First-principles data

compound	space group	system	theory	result	expt.
alpha-GeTe	-	+1% axial strain in the [11-20] direction	PBEsol	V/N 26.3 Å³ per atom	unstrained GeTe (Fm-3m): volume = 26.81 Å³/atom (diffraction)
As2MgNaRbZn	Pmm2, no. 25	-	PBE0-1/3	calculated E_gap 2.02 eV	-